titanium molybdenum nitride Ti$_{3}$MoN$_{2}$ (space group Imm2, No. 44) by PBE -> cell volume per atom 13 Å3/atom
MoFe$_{2}$Al intermetallic (space group Fm$\bar{3}$m, No. 225) by r2SCAN (remark: not the ground state; doubtful: the cell isn't fully relaxed) -> cell volume per atom 12 Å3/atom
YSc2AlN4 (space group C2) by PET-MAD-S 1.6 (machine-learned potential) -> cell volume per atom 12 Å3/atom
gallium aluminum arsenide Ga$_{3}$AlAs$_{4}$ (space group I$\bar{4}$2m, No. 121), +0.5% biaxial strain parallel to (100) by PET-OMat-S (machine-learned potential) -> cell volume per atom 24 Å3/atom
chalcopyrite ZnSnP2 (space group I-42d), +0.8% biaxial strain in the (100) plane by PBEsol -> cell volume per atom 22 Å3/atom
FeGa$_{4}$ intermetallic (space group Im$\bar{3}$m, No. 229) by MS2 (remark: doubtful) -> cell volume per atom 16 Å3/atom
Ta$_{3}$Mo intermetallic (space group P2/m, No. 10) by EAM (force field) -> cell volume per atom 17 Å3/atom
orthorhombic tridymite (SiO$_{2}$) (space group C222$_{1}$, No. 20), +2% biaxial strain parallel to (001) by RPBE -> cell volume per atom 17 Å3/atom [experiment: unstrained SiO2 (C2221): volume = 15.08 Å³/atom (diffraction)]
ilmenite-type MgSnO$_{3}$ (space group R$\bar{3}$, No. 148) by PBEsol -> cell volume per atom 11 Å3/atom
ScB2As3 (space group P-3m1) by LDA -> cell volume per atom 15 Å3/atom
beta-Si3N4 (space group P63/m), at 2 GPa by WC -> cell volume per atom 10 Å3/atom [experiment: Si3N4 (P63/m) at ambient pressure: volume = 10.40 Å³/atom (295 K, diffraction)]
HfTiO4 (space group P-4m2), at 5 GPa by SevenNet-0 (machine-learned potential) -> cell volume per atom 10 Å3/atom
monoclinic Cr$_{3}$Se$_{4}$, +2% [010] uniaxial strain by MACE-MPA-0 (machine-learned potential) -> cell volume per atom 20 Å3/atom
AlW intermetallic (space group Cmmm, No. 65) by MACE-MPA-0 (machine-learned potential) -> cell volume per atom 15 Å3/atom
TiWAl$_{2}$ intermetallic (space group Pmmm, No. 47) by PBEsol -> cell volume per atom 15 Å3/atom
Zn$_{8}$S$_{7}$Se (space group P3m1, No. 156), under 20 GPa by MACE-MPA-0 (machine-learned potential) -> cell volume per atom 17 Å3/atom
Co3Pt2Cu3Al8 (space group Pmm2), +1.2% biaxial strain in the (001) plane by SevenNet-0 (machine-learned potential) -> cell volume per atom 13 Å3/atom
SnGeO$_{3}$ (space group C2/m, No. 12) by vdW-DF-cx -> cell volume per atom 13 Å3/atom
bismuth antimonide BiSb (space group R3m, No. 160) by MACE-MPA-0 (machine-learned potential) (remark: doubtful: it relaxed to a cell whose proportions differ from the given one's by over 8%) -> cell volume per atom 35 Å3/atom
WMoSeSTe$_{2}$ (space group P3m1, No. 156), +1.5% biaxial strain parallel to (0001) by rev-vdW-DF2 -> cell volume per atom 23 Å3/atom
yttrium vanadium boride Y$_{2}$VB$_{2}$ (space group P4$_{2}$/mnm, No. 136) by PBE -> cell volume per atom 18 Å3/atom
Ta5RuN6 (space group R3), at 6 GPa by PBEsol -> cell volume per atom 12 Å3/atom
hexagonal ReB2 (space group P63/mmc), at 1.5 GPa by SevenNet-l3i5 (machine-learned potential) -> cell volume per atom 9 Å3/atom [experiment: ReB2 (P63/mmc) at ambient pressure: volume = 9.08 Å³/atom (diffraction)]
AlBN$_{2}$ (space group R3m, No. 160), -0.5% biaxial strain parallel to (0001) by PET-MAD-S 1.6 (machine-learned potential) -> cell volume per atom 8 Å3/atom
Au5Ni3Sn8 (space group P-3m1) by PBE -> cell volume per atom 21 Å3/atom
molybdenum zirconium nitride MoZrN$_{2}$ (space group P4/mmm, No. 123) by revTPSS -> cell volume per atom 11 Å3/atom
wurtzite InP (space group P6$_{3}$mc, No. 186) by PBE+D3 -> cell volume per atom 26 Å3/atom [experiment: InP (F-43m): volume = 25.41 Å³/atom (diffraction)]
Suzuki phase Li$_{6}$MgF$_{8}$, -1% biaxial strain parallel to (110) by PET-MAD-S 1.6 (machine-learned potential) -> cell volume per atom 9 Å3/atom
indium gallium antimonide In$_{3}$GaSb$_{4}$ (space group R3m, No. 160), +0.75% [0001] uniaxial strain by PET-MAD-S 1.6 (machine-learned potential) -> cell volume per atom 34 Å3/atom
strontium tin titanium oxide Sr$_{2}$SnTiO$_{6}$ (space group Fm$\bar{3}$m, No. 225) by MACE-MPA-0 (machine-learned potential) -> cell volume per atom 13 Å3/atom
AgIn intermetallic (space group Pm$\bar{3}$m, No. 221) by PBE+D3 -> cell volume per atom 21 Å3/atom
CaZnSeTe (space group R3m), at 3 GPa by PET-MAD-S 1.6 (machine-learned potential) -> cell volume per atom 24 Å3/atom